First-principles data

r2SCAN predicts that NaAgTe (P4/nmm) has a mean atomic volume of 26 Å^3/atom.
PBEsol gives CdMnSe<sub>2</sub> (Cm) (+2.25% strain applied along the [001] axis) a net spin moment of 0.0 μ_B/atom.
PBE+D3(BJ) gives CaPbPI (Pmm2) (remark: without LO-TO splitting) a highest phonon wavenumber at q = 0 (without LO–TO splitting) of 291 cm^-1.
PBEsol predicts that wurtzite beryllium oxide (P6<sub>3</sub>mc) (under +2.25% shear between [0001] and [11-20]) has an E<sub>strained</sub> − E<sub>unstrained</sub> of 1.487 meV atom⁻¹ and a shear component of the stress tensor of 3.078 GPa.
PBE+D3(BJ) predicts that β-Si3N4 (P63/m) has a mean atomic volume of 11 Å^3/atom. Experimentally, Si3N4 (P63/m) has a volume of 10.42 Å³/atom (diffraction).
PBE gives NbTi<sub>3</sub>Si<sub>4</sub> (Pmmm) a DOS near E<sub>F</sub> (about ±0.2 eV) of 0.618 states/eV per atom.
PBEsol gives Mn<sub>3</sub>Fe<sub>5</sub> (Im-3m) a DOS near E<sub>F</sub> (about ±0.2 eV) of 1.222 states/eV per atom, a spin polarisation in the vicinity of the Fermi level of 52.77 % and a maximum local spin moment of 2.109 Bohr magnetons.
PBEsol gives ordered Cd<sub>0.5</sub>Zn<sub>0.5</sub>Te (P3m1) a bulk modulus B of 45 GPa.
PBE predicts that BiSc2AlO6 (R3) has a mean atomic volume of 12 Å^3/atom.
PBEsol predicts that TiVO<sub>4</sub> (Pc) has a DOS near E<sub>F</sub> (about ±0.4 eV) of 0.382 states/eV per atom and a maximum local spin moment of 0.921 Bohr magnetons.
PBE+D3(BJ) predicts that WMo3S8 (P-6m2) (+1% biaxial strain in the (0001) plane) has a mean atomic volume of 18 Å^3/atom.
PBEsol predicts that YGa<sub>2</sub>AlN<sub>4</sub> (Pm) has an average electron effective mass of 0.20 m₀.
GW (G0W0@PBE) gives Rb<sub>3</sub>HI<sub>2</sub> (P4/mmm) a calculated bandgap energy of 5.3 eV.
GFN1-xTB (tight binding) predicts that SnGe (R-3m) has a mean atomic volume of 29 Å^3/atom.
PBEsol predicts that Ti2HfCN2 (Imm2) (-0.5% uniaxial strain along [100]) has a DOS near E<sub>F</sub> (about ±0.2 eV) of 0.359 states/eV per atom, an E<sub>strained</sub> − E<sub>unstrained</sub> of 0.388 meV atom⁻¹ and a uniaxial stress σ (positive in tension) of -2.307 GPa.
PBE0@PBE gives ordered W<sub>0.5</sub>Mo<sub>0.5</sub>S<sub>1.5</sub>Te<sub>0.5</sub> (P3m1) (biaxially strained by +1% in the (0001) plane) (remark: doubtful: the step to a band edge, which was taken from another method's bands, may not hold here) a calculated bandgap energy of 1.5 eV.
PBE predicts that HfWO<sub>5</sub> (Pm) (biaxially strained by +2% in the (100) plane) has a distance from tungsten to the furthest atom in its first coordination sphere of 2.071 Å and a lattice strain perpendicular to the (100) planes of -1.253 %.
PBE+D2 predicts that ordered Sn<sub>0.25</sub>Si<sub>0.75</sub> (Fmm2) (+1% strain applied along the [001] axis) (remark: doubtful: so small a gap may close between the k-points) has a calculated bandgap energy of 0.0 eV.
r2SCAN predicts that SnOS (P4/nmm) has a DOS near E<sub>F</sub> (about ±0.2 eV) of 0.422 states/eV per atom.
HSE06@PBE predicts that SiO2 (C2/c) has a calculated lowest direct bandgap of 7.514 eV. Experimentally, SiO2 (P42/mnm) has an optical gap of 8.75 eV (single crystal, 290 K, optical absorption threshold).
MACE-MPA-0 (machine-learned potential) predicts that gallium telluride (GaTe) (P6<sub>3</sub>mc) (remark: doubtful: it includes the strain energy of another functional's geometry) has an E<sub>form</sub> of -0.4 eV/atom. Measurements on GaTe (C2/m) find a formation enthalpy of -78.8 kJ/mol (298 K, calorimetry).
PBEsol predicts that molybdenum digermanide (MoGe<sub>2</sub>) (Pnma) (+1.2% strain applied along the [100] axis) has a cell length a of 6.399 Å, a b of 3.422 Å, a unit-cell parameter c of 8.533 Å, a D<sub>calc</sub> of 8.575 g/cc, a mean nearest-neighbour distance of 2.582 Å and a distance from molybdenum to the closest atom in its first coordination shell of 2.561 Å. When MoGe2 (Pnma) is measured, a = 6.343, b = 3.451, c = 8.582 Å (diffraction, on the paper's own axes). When unstrained MoGe2 (β, MoSi2 type, I4/mmm) is measured, the density is 8.91 g/cm³ (calculated from X-ray cell).
MS2 predicts that spinel V<sub>3</sub>O<sub>4</sub> has a calculated bandgap energy of 0.0 eV.
HSE06@PBE predicts that lead sulfide (PbS) (Cmcm) (lattice fixed to that of SnS) has a calculated bandgap energy of 1.3 eV. As measured, unstrained PbS (Fm-3m) has a band gap of 0.41 eV (bulk).
PBEsol gives AlVC<sub>2</sub> (P6<sub>3</sub>mc) a mean atomic volume of 12 Å^3/atom.
PBE gives In2GaAlO6 (Cm) (+1.2% uniaxial strain along [100]) a cell length a of 12.47 Å, a b of 3.158 Å, a unit-cell parameter c of 6.420 Å, a D<sub>calc</sub> of 5.782 g/cc, a mean nearest-neighbour distance of 1.959 Å and a distance from indium to the closest atom in its first coordination shell of 2.024 Å.
PBEsol gives NaIn (Pmmn) (remark: without LO-TO splitting) a highest phonon wavenumber at q = 0 (without LO–TO splitting) of 192 cm^-1.
HSE06@PBE gives AlGaHfMoO<sub>8</sub> (Cm) (+2.4% equibiaxial strain in (010), other strain components zero) a calculated bandgap energy of 3.5 eV.
PBE+D3(BJ) gives a 2D sheet of InSb<sub>3</sub>S<sub>6</sub> (remark: doubtful) a CBM depth below vacuum of 4.7 eV.
SevenNet-l3i5 (machine-learned potential) gives TaW<sub>2</sub>N<sub>3</sub> (P-3m1) an isotropic shear modulus μ (Hill approximation) of 73.49 GPa, a Hill Young's modulus E<sub>H</sub> of 200.6 GPa, a c<sub>11</sub> of 361.2 GPa, a c<sub>12</sub> of 246.9 GPa, a c<sub>13</sub> of 92.29 GPa and a c<sub>33</sub> of 653.2 GPa.
PBE gives SrErMn10 (Pmmm) a cell length a of 3.883 Å, a b of 5.199 Å and a unit-cell parameter c of 9.269 Å.
PET-OMat-S (machine-learned potential) gives Fe<sub>2</sub>NiSn (Ama2) a lowest optical phonon frequency at Γ (imaginary shown as negative) of 96.50 cm^-1.